First-principles data

| crystal | symmetry | method | formation energy [eV per atom] | experiment |
|---|---|---|---|---|
| hexagonal ordered Mg₀.₅Zn₀.₅Se | P6₃mc | GGA-PBE | -0.95 | - |
| rhombohedral CsICl₂ | R3̄m | r²SCAN | -1.37 | formation enthalpy -511 kJ/mol (powder, reaction calorimetry with aqueous silver nitrate) |
| rhombohedral CdSeO₃ | R3̄c | GGA-PBEsol | -0.58 | CdSeO3 (phase not stated): formation enthalpy -137.5 kcal/mol (298 K) |
| GaBP2 | P-4m2 | PET-OMAD-S (machine-learned potential) | -0.23 | - |
| SrRh2 | Fd-3m | r²SCAN | -0.28 | - |
| Cs3RbF4 | Pm-3m | GGA-PBEsol | -2.67 | - |
| zircon-type VYO₄ | - | GGA-PBEsol | -3.13 | - |
| Hf2ZrC3 | P-3m1 | LDA | -1.00 | - |